Simulation summary

## orthorhombic VLa3PbO8 (space group Cmcm), at 300 kelvin
r2SCAN meta-GGA results
lattice component of thermal conductivity (κl): 2.3 W/(m K)
lattice contribution to thermal conductivity in the isotopically pure limit: 2.3 W/(m K)
lattice thermal conductivity including grain-boundary scattering (100 nm grains): 1.9 W/(m K)
lattice thermal diffusivity: 1.1 mm²/s
constant-volume heat capacity: 2.11 MJ/(m³ K)
heat-capacity-weighted anharmonic phonon linewidth as a percentage of frequency: 2.7

## perovskite ZrCaS3, conduction electrons
HSE06 + SOC results
S (300 K, doping 1e+18 cm⁻³): -541 μV K⁻¹
S (300 K, doping 1e+19 cm⁻³): -354 μV K⁻¹
S (300 K, doping 1e+20 cm⁻³): -202 μV K⁻¹
S (300 K, doping 1e+21 cm⁻³): -58 μV K⁻¹

## monoclinic GaAl2P3O12 (space group C2)
r2SCAN meta-GGA results
wavenumber of the highest-lying longitudinal polar phonon: 1240 cm-1

## orthorhombic MgBa2S3 (space group Pnma)
r2SCAN and r2SCAN+rVV10 results
ion-clamped dielectric constant: 4.54
ionic contribution to the dielectric constant: 6.38
refractive index: 2.13
Δn: 0.003
reflectance R (hν < Eg): 0.131
optical polarizability: 21.2 Å³ per formula unit

## monoclinic WYN3 (space group P2_1/m)
r2SCAN meta-GGA results
cohesive energy per atom with spin-orbit coupling (SOC): 6.39 eV/atom

## CaCoRuO6 (space group P312)
PBEsol+U results
maximum thickness-shear-mode (TSM) coupling coefficient k²: 3.1 %
maximum e31,f: 0.90 C/m2
largest energy harvesting figure of merit e31,f²/ε: 3.6 GPa

## cubic RhBiS (space group P2_13)
r2SCAN meta-GGA results
remark: signs depend on the cell's orientation
purely electronic Pockels coefficient r41: 1.27 pm/V

## BaZnV2O7 (space group P21/c)
r2SCAN meta-GGA results
ion-clamped dielectric constant: 3.73
ionic contribution to the dielectric constant: 7.85
refractive index: 1.93
Δn: 0.142
reflectance R (hν < Eg): 0.101
optical polarizability: 17.8 Å³ per formula unit

## LaGaSe2 (space group Pm)
r2SCAN and r2SCAN+rVV10 results
wavenumber of the highest-lying longitudinal polar phonon: 239 cm-1

## beta-LaSc3B4O12 (space group R32)
r2SCAN meta-GGA results
remark: without LO-TO splitting
highest-frequency Γ mode without LO–TO splitting: 1294 cm-1

## tetragonal Ni(VO)2(PO4)2·4H2O (space group I4/m)
r2SCAN+U results
u_rms of Ni along c at 298 K: 0.080 angstrom
r.m.s. amplitude of thermal vibration of Ni transverse to the c-axis at T = 298 K: 0.111 angstrom
u_rms of V along c at 298 K: 0.076 angstrom
r.m.s. amplitude of thermal vibration of V transverse to the c-axis at T = 298 K: 0.068 angstrom
u_rms of H along c at 298 K: 0.161 angstrom
r.m.s. amplitude of thermal vibration of H transverse to the c-axis at T = 298 K: 0.182 angstrom

## chalcopyrite SnZnAs2, holes
r2SCAN + SOC results
remark: The undoped crystal's own electrons and holes change the coefficient by 10 μV/K or more up to 10¹⁸ per cm³ at 600 K and up to 10¹⁹ at 900 K, and the second set's often at heavier doping and lower temperature too. Those values, of which some even have their sign reversed, hang on the gap, and on giving electrons and holes the same relaxation time. r2SCAN usually makes a gap too narrow. HSE06 gives these bands a gap of 0.71 eV
S (600 K, doping 1e+18 cm⁻³): 231 μV K⁻¹
S (600 K, doping 1e+19 cm⁻³): 346 μV K⁻¹
S (600 K, doping 1e+20 cm⁻³): 180 μV K⁻¹
S (600 K, doping 1e+21 cm⁻³): 73 μV K⁻¹

## orthorhombic TaGa2SbO8 (space group Cmmm)
r2SCAN meta-GGA results
centroid of the Ga-projected phonon DOS: 225 cm-1
centroid of the Ta-projected phonon DOS: 168 cm-1
centroid of the Sb-projected phonon DOS: 239 cm-1
centroid of the O-projected phonon DOS: 477 cm-1

## monoclinic ScP5 (space group P2_1/m)
r2SCAN meta-GGA results
averaged Sc self-IFC: 112 N/m
averaged P self-IFC: 204 N/m

## Ca3Si2O7 (space group Ima2)
r2SCAN meta-GGA results
remark: signs depend on the cell's orientation
linear electrooptic coefficient r33 (ionic term): -0.46 pm/V
linear electrooptic coefficient r23 (ionic term): 0.38 pm/V
linear electrooptic coefficient r42 (ionic term): 0.34 pm/V
linear electrooptic coefficient r13 (ionic term): -0.02 pm/V
linear electrooptic coefficient r51 (ionic term): -0.06 pm/V

## Bi3In3S8 (space group R-3m)
r2SCAN + SOC results
remark: The undoped crystal's own electrons and holes change the coefficient by 10 μV/K or more up to 10²¹ per cm³ at 300 K, up to 10²¹ at 600 K and up to 10²¹ at 900 K, and the second set's often at heavier doping and lower temperature too. Those values, of which some even have their sign reversed, hang on the overlap, and on giving electrons and holes the same relaxation time. r2SCAN can close a real gap. HSE06 gives these bands no gap
undoped conductivity σ divided by scattering time τ at 300 K: 160 ×10¹⁸ per Ω m s
undoped conductivity σ divided by scattering time τ at 600 K: 160 ×10¹⁸ per Ω m s
undoped conductivity σ divided by scattering time τ at 900 K: 150 ×10¹⁸ per Ω m s

## Ni2FeGeO6 (space group P1)
r2SCAN+U and HSE06 results
remark: signs depend on the cell's orientation
e31 coefficient: 0.30 C/m2
e32 coefficient: 0.36 C/m2
e33 coefficient: 0.25 C/m2
e34 coefficient: -0.30 C/m2
e35 coefficient: 0.10 C/m2
e36 coefficient: -0.06 C/m2

## Bi4In2S9 (space group P-3c1), electrons
HSE06 + SOC results
S (600 K, doping 1e+18 cm⁻³): -471 μV K⁻¹
S (600 K, doping 1e+19 cm⁻³): -278 μV K⁻¹
S (600 K, doping 1e+20 cm⁻³): -121 μV K⁻¹
S (600 K, doping 1e+21 cm⁻³): -60 μV K⁻¹

## orthorhombic FeY2C4 (space group Ibam)
r2SCAN meta-GGA results
axial strain εa (%) at a volume strain of 1%: 0.19
Δb/b (%) per 1% ΔV/V: 0.52
percentage change in lattice constant c for a volume change of 1%: 0.29

## hexagonal GaTe
HSE06 + SOC results
thermoelectric power of the undoped crystal at 600 K with density-of-states scattering: 233 μV K⁻¹
thermoelectric power of the undoped crystal at 900 K with density-of-states scattering: 121 μV K⁻¹

## BaCaFe4O8 (space group P-31m), at 300 K
r2SCAN+U results
median heat-carrier MFP: 12 nm
thermal-conductivity-weighted median phonon group velocity: 2.6 km s⁻¹
median lifetime of the phonons responsible for heat conduction: 4.8 ps

## BaNd2NiO5 (space group Immm)
r2SCAN+U results
remark: 4f levels left out
energy above hull (E_hull): 0.0 meV/atom
mass per unit volume: 7.00 g/cm³
net magnetic moment excluding 4f moments: 0.00 μB per formula unit

## orthorhombic TiLaO3
r2SCAN+U results
axial strain εa (%) at a volume strain of 1%: 0.53
Δb/b (%) per 1% ΔV/V: 0.30
percentage change in lattice constant c for a volume change of 1%: 0.18

## orthorhombic Bi2MgSr2 (space group Cmc2_1), conduction electrons
HSE06 + SOC results
S (900 K, doping 1e+18 cm⁻³): -272 μV K⁻¹
S (900 K, doping 1e+19 cm⁻³): -285 μV K⁻¹
S (900 K, doping 1e+20 cm⁻³): -140 μV K⁻¹

## orthorhombic Cu2BaSiS4 (space group I222), conduction electrons
HSE06 + SOC results
S (300 K, doping 1e+18 cm⁻³): -390 μV K⁻¹
S (300 K, doping 1e+19 cm⁻³): -201 μV K⁻¹
S (300 K, doping 1e+20 cm⁻³): -63 μV K⁻¹

## CaNb3O8 (space group Cm)
PBEsol+U results
maximum longitudinal piezoelectric stress coefficient: 1.42 C/m2
magnitude of the hydrostatic piezoelectric strain constant: 5.5 pC/N
maximum longitudinal g coefficient: 74.1 mV m/N
largest squared thickness coupling factor: 3.5 %
maximum e31,f: 3.33 C/m2

## WLi2O4-I, at 300 kelvin
r2SCAN meta-GGA results
cubic anharmonicity of the forces at classical thermal amplitudes as a percentage of the harmonic term: 16
percentage contribution of four-phonon processes to the scattering of heat-carrying phonons: 17
coherence contribution to lattice thermal conductivity in percent: 12

## rhombohedral TmTlS2 (space group R-3m)
r2SCAN + SOC results
S (undoped, 900 K): 302 μV K⁻¹

## monoclinic Al2Se4O11 (space group Pc), at 300 kelvin
r2SCAN meta-GGA results
frequency at 50% cumulative lattice thermal conductivity: 43 cm-1
frequency at 90% cumulative lattice thermal conductivity: 134 cm-1

## monoclinic V2O5 (space group P2_1/c)
r2SCAN+rVV10 results
V/N: 14.0 Å³ per atom
expt.: V2O5 (Pmmn): volume = 12.65 Å³/atom (diffraction)

## TlPt2S3 (space group P-3m1), at 600 K
r2SCAN meta-GGA results
median heat-carrier MFP: 7.7 nm
thermal-conductivity-weighted median phonon group velocity: 1.5 km s⁻¹
median lifetime of the phonons responsible for heat conduction: 5.6 ps

## LaAuOS (space group Cmme), at 300 K
r2SCAN meta-GGA results
κL along a: 4.5 W/(m K)
b-axis lattice thermal conductivity: 5.8 W/(m K)
LTC along the c-axis: 1.9 W/(m K)